Computed values

Sc2ZrCo3 [P4/mmm, tetragonal] was studied in r2SCAN (remark: doubtful), where its volume per atom equals 15.9 Å³ per atom.

Within SevenNet-0 (machine-learned potential), Y3Co7Pt2 [R-3m, rhombohedral] is found to have a formation enthalpy of -0.34 eV/atom.

IAtCl2 [P-1, triclinic] (at 0.5 GPa) was studied in r²SCAN+D3(BJ), where its volume per atom equals 34.0 Å³ per atom.

Gd4BiSbS4 [P4/mmm, tetragonal] was studied in MACE-MPA-0 (machine-learned potential), where its formation enthalpy equals -1.32 eV/atom.

Measurements on unstrained TeO2 (P41212) find a volume of 14.70 Å³/atom (diffraction). alpha-tellurium(IV) oxide [P4_12_12, tetragonal] (+3% biaxial strain in the (001) plane) was studied in LAK, where its volume per atom equals 16.2 Å³ per atom.

In experiments on unstrained GeSe2 (P21/c), the band gap is 2.5 eV (crystalline). GeSe2 (germanium(IV) selenide) [I-42d, tetragonal] (-1.5% biaxial strain in the (110) plane, other dimensions held) was studied in MVS, where its calculated minimum direct band gap equals 2.820 eV.

CuV4AlTe8 [P-42m, tetragonal] was studied in HSE06, where its net magnetic moment μ equals 0.57 Bohr magnetons per atom.

As measured, Ni2Al3 (δ, P-3m1) has a formation enthalpy of -282.6 kJ/mol. Within PBEsol, Ni2Al3 [I4/mmm, tetragonal] is found to have a formation enthalpy of -0.52 eV/atom.

C10H4Cl2N4Se4 [P2_1/c, monoclinic] was studied in HSE06+D3, where its density equals 2.560 g/cm^3, its mean distance to the closest neighbouring atom equals 1.354 Å, its unit-cell parameter a equals 4.150 Å, its unit-cell edge length b equals 24.48 Å, its length of lattice vector c equals 8.193 Å and its lattice parameter β (conventional cell) equals 117.9 degrees.

Within HSE06, Cs2PdMgBr6 [I4/mmm, tetragonal] is found to have an optical absorption threshold at 10 per micron of 2.899 eV, a 589 nm reflectivity of 12.02 %, a real part of the complex refractive index at 589 nm of 2.061, a 589 nm extinction coefficient of 0.002, a real part of the complex refractive index at 193 nm of 1.942 and a 193 nm extinction coefficient of 0.212.

Within r2SCAN, YPd5Al2 [I4/mmm] (at 15 GPa) is found to have a volume per atom of 14.5 Å³ per atom.

Within PBEsol, Cd3N [P-6m2] is found to have an average DOS within approximately ±0.2 eV of the Fermi level of 0.545 states/eV per atom and an average band velocity magnitude at E_F of 4.801 10⁵ m/s.

Within mBEEF, ZrTaCoSi2 [I-4m2, tetragonal] is found to have a volume per atom of 15.6 Å³ per atom.

Ca4Se3 [R-3m, rhombohedral] was studied in rev-vdW-DF2, where its average DOS within approximately ±0.2 eV of the Fermi level equals 0.190 states/eV per atom.

Pb2HgS2Br2 [C2/m, monoclinic] was studied in SCAN+rVV10, where its formation enthalpy equals -0.72 eV/atom.

CsK2MnSe4 [I-42m, tetragonal] was studied in HSE06, where its largest atomic spin magnetic moment equals 3.126 μ_B.

Within HSE06, HfNi7 [P-6m2, hexagonal] (remark: doubtful: the cell isn't fully relaxed) is found to have a net magnetic moment μ of 0.44 Bohr magnetons per atom.

Within TASK, SiGe [P-6m2] (+1.5% biaxial strain in the (10-10) plane, other dimensions held) is found to have an electron effective mass m* of 0.33 m_e.

ScSeF [P63mc] was studied in TASK, where its calculated minimum direct band gap equals 2.534 eV.

BaPtSi3 [I4mm] (-1.5% biaxial strain in the (001) plane) was studied in r2SCAN, where its average DOS within approximately ±0.2 eV of the Fermi level equals 0.310 states/eV per atom, its strain energy equals 5.228 meV/atom and its average in-plane normal stress (+ tensile, − compressive) equals -2.985 GPa.

Within PET-MAD-S 1.6 (machine-learned potential), an atomically thin sheet of SnInSbTe4 is found to have a formation enthalpy of -0.26 eV/atom.

Within r²SCAN+SOC, V2CrFe [Fm-3m] (remark: doubtful: a missing or small moment may come from starting with too little spin, or none) is found to have an average DOS within approximately ±0.2 eV of the Fermi level of 0.356 states/eV per atom.

Sm2MnIr2 [C2/m, monoclinic] was studied in PBEsol, where its average DOS within approximately ±0.4 eV of the Fermi level equals 3.483 states/eV per atom, its spin polarization near the Fermi level equals 81.50 % and its largest atomic spin magnetic moment equals 5.481 μ_B.

Experiment gives unstrained MnCo2Si (L2_1 full Heusler, Fm-3m) a saturation moment per atom of 1.268 μB (4 K, neutron diffraction). Heusler MnCo2Si [Fm-3m, cubic] (+2% biaxial strain in the (111) plane, other dimensions held) was studied in MS-PBEl, where its net magnetic moment μ equals 1.25 Bohr magnetons per atom.